Computed values

Experiment gives unstrained Bi (R-3m) a volume of 34.99 Å³/atom (4 K, diffraction).
Task: estimate the r2SCAN meta-GGA result for alpha-bismuth (under biaxial strain of +0.8% in the (11$\bar{2}$0) plane).
Answer: volume 37.1 Å^3/atom

Task: estimate the MACE-MPA-0 (machine-learned potential) result for NaAl2S3I [Cm] (-1.5% biaxial strain in the (001) plane).
Answer: volume 26.4 Å^3/atom

Task: estimate the DFT (PBEsol) result for monoclinic Mg$_{2}$Hg$_{2}$ZnS$_{5}$ [Cm, no. 8].
Answer: conduction-band effective mass 0.16 m_e

Q: What does PET-OMAD-S (machine-learned potential) give for Pb3Sn2Se2Te3 [R3m] (remark: without LO-TO splitting)?
A: The highest phonon wavenumber at q = 0 (without LO–TO splitting) is 145 cm⁻¹.